DFT results

In the lab, Mg0.5Zn0.5O (alloy, P63mc) shows a band gap of 4.5 eV (film). We ran r2SCAN on ordered Mg0.5Zn0.5O (space group #156) and found that its calculated minimum direct band gap is 2.313 eV.
We ran HSE06 on Sn2Sb2Se5 (space group #8) (-1% uniaxial strain parallel to [100]) and found that its calculated electronic band gap is 0.00 eV.
We ran PET-OMat-S (machine-learned potential) on half-Heusler lanthanum platinum bismuthide (space group #216) and found that its lowest zone-centre optic mode frequency (negative when imaginary) is 81.71 1/cm.
When HfCdCu2O4 (space group #12) is calculated with PBE (remark: doubtful), the reciprocal of the direction-averaged inverse hole effective mass is 2.888 m_e.
We ran rev-vdW-DF2 on SbBN2 (space group P-6m2) and found that its N(E) within ~0.2 eV of EF is 0.467 states/eV per atom and its average Fermi velocity is 4.621 10⁵ m/s.
We ran PBE+D3(BJ) on a sheet of Sb2Se2Te (-0.8% biaxial strain in its plane) (remark: doubtful) and found that its electron affinity is 4.39 eV.
When WTiO4 (space group Cmmm) (+2.25% uniaxial strain along [001], other dimensions held) is calculated with LDA (remark: doubtful), the energy difference ΔE with respect to the unstrained lattice is 6.821 meV per atom.
In experiments on AlN (P63mc), the shear modulus is 126 GPa (ceramic, hot-pressed), the Young's modulus is 350 GPa (typical value), the Poisson's ratio is 0.245 (ceramic, hot pressed, nearly 100% dense) and the Vickers hardness is 1200 kgf/mm², or 11.77 GPa (hexagonal). We ran PBEsol on aluminium nitride and found that its Hill-averaged shear modulus GH is 119.3 GPa, its Young's modulus (Voigt–Reuss–Hill average) is 298.9 GPa, its energy difference ΔE with respect to the zincblende phase is -21.70 meV per atom, its Poisson's ratio (Voigt–Reuss–Hill average) is 0.253 and its empirical Vickers hardness estimate is 18.01 GPa.